DFT results

InRu3V2 (No. 123) / HSE06 / calculated band gap: 0.00 eV
InAl3Cd2O8 (No. 166) / PBEsol / volume per atom: 11.2 Å³ per atom
Cd3ZnS2Se2 (R3m) / Stillinger-Weber (force field) / minimum optical phonon frequency ω_min at the Γ point (imaginary modes negative): 56.66 1/cm
Pb2CdSnS4 (Pmm2) / r2SCAN / a: 4.073 Å / b-axis lattice constant: 5.854 Å / lattice constant c: 8.233 Å / density ρ: 6.545 g/cm3 / average nearest-neighbour interatomic distance: 2.822 Å
AlLuY2O (No. 123) / r2SCAN / electronic density of states near the Fermi level (within about 0.2 eV): 0.602 states/eV per atom
ZnAlPTe (R3m) / HSE06 / volume per atom: 24.2 Å³ per atom
MnV3Hf2 (No. 166) / MS0 / volume per atom: 15.3 Å³ per atom
OsNaF6 (No. 166) / r2SCAN+D3(BJ) / electron effective mass: 5.08 m_e
ScInSSe (R3m) / SevenNet-0 (machine-learned potential) / B0: 31 GPa
BaAgIn2Ge (Imm2) / PET-OMat-S (machine-learned potential) / arithmetic mean of the Voigt and Reuss shear moduli: 15.81 GPa / isotropic Young's modulus in the Voigt–Reuss–Hill (VRH) scheme: 41.90 GPa / isotropic Poisson ratio (VRH): 0.326 / vL (polycrystal): 3.024 km/s / polycrystalline shear wave velocity: 1.538 km/s / θD^el: 170.6 K
AlSc2Y2N5 (No. 160), +2% uniaxial strain along [1-100] / PBEsol / strain energy Es: 4.053 meV atom⁻¹ / uniaxial stress σ (positive in tension): 5.371 GPa
ZnMnSr2O2Se2 (No. 8) / PBEsol (remark: doubtful) / electron effective mass: 0.21 m_e
Li2Ga2Se3Te (C2), -1% biaxial strain in the (010) plane / r2SCAN / calculated Eg^dir: 2.513 eV
CdBa2Se2F2 (No. 115) / LDA / volume per atom: 23.5 Å³ per atom
GaYSe2 (No. 166) / HSE06 / calculated Eg^dir: 2.030 eV
Rh4NbSc (No. 216) / PBEsol / B0: 225 GPa
MgCa (No. 221), on the lattice of CaZn / r2SCAN (remark: without LO-TO splitting) / highest phonon wavenumber at q = 0 (without LO–TO splitting): 281 1/cm
AlGa4N4As (No. 119) / PBEsol / formation energy per atom: -0.51 eV atom⁻¹
Ge5S2Se3 (I4/mmm) / BEEF-vdW (remark: doubtful: the gap is so narrow that the bands may be inverted) / electron effective mass: 0.17 m_e
Rh3La2Ge (No. 166), -4.5% biaxial strain in the (0001) plane, other dimensions held / PET-OMat-S (machine-learned potential) / strain energy Es: 67.21 meV atom⁻¹ / average of the two in-plane principal stresses (tension taken as positive): -14.27 GPa
Al2GaP2As (No. 119), +3% uniaxial strain along [110] / PBEsol (remark: without LO-TO splitting) / highest phonon wavenumber at q = 0 (without LO–TO splitting): 429 1/cm
ordered Sc0.5Ga0.5N (No. 38) / r2SCAN / volume per atom: 10.5 Å³ per atom
RuIrCaGe2 (No. 119) / r2SCAN / volume per atom: 18.0 Å³ per atom
SnTi2 (No. 139) / HSE06 / volume per atom: 18.0 Å³ per atom [observed: SnTi2 (P63/mmc): volume 17.81 Å³/atom (diffraction)]
Zn2Hg2CdSe5 (No. 160), +3.6% biaxial strain in the (0001) plane / r2SCAN / strain energy Es: 18.49 meV atom⁻¹ / average of the two in-plane principal stresses (tension taken as positive): 2.998 GPa
Al2Hf4CF (No. 164) / r2SCAN+rVV10 / electronic density of states near the Fermi level (within about 0.2 eV): 0.448 states/eV per atom
HfSc2Au (P4/mmm) / MS-B86bl / electronic density of states near the Fermi level (within about 0.2 eV): 0.928 states/eV per atom / mean Fermi speed: 3.055 10⁵ m/s
Sr2Li2PAs (No. 187) / r2SCAN+D3(BJ) / calculated Eg^dir: 1.791 eV
Ca2CdNSb (P4/mmm), on the lattice of Ca2ZnNSb / PBEsol (remark: without LO-TO splitting) / highest phonon wavenumber at q = 0 (without LO–TO splitting): 831 1/cm
Ga4PAs2Sb (No. 82) / r2SCAN / electron effective mass: 0.07 m_e
AuSr2O4 (No. 139) / PBEsol+D3(BJ) (remark: without LO-TO splitting) / highest phonon wavenumber at q = 0 (without LO–TO splitting): 690 1/cm
Ga2Fe2Ge (No. 164) / SevenNet-0 (machine-learned potential) (remark: not the ground state; without LO-TO splitting) / highest phonon wavenumber at q = 0 (without LO–TO splitting): 226 1/cm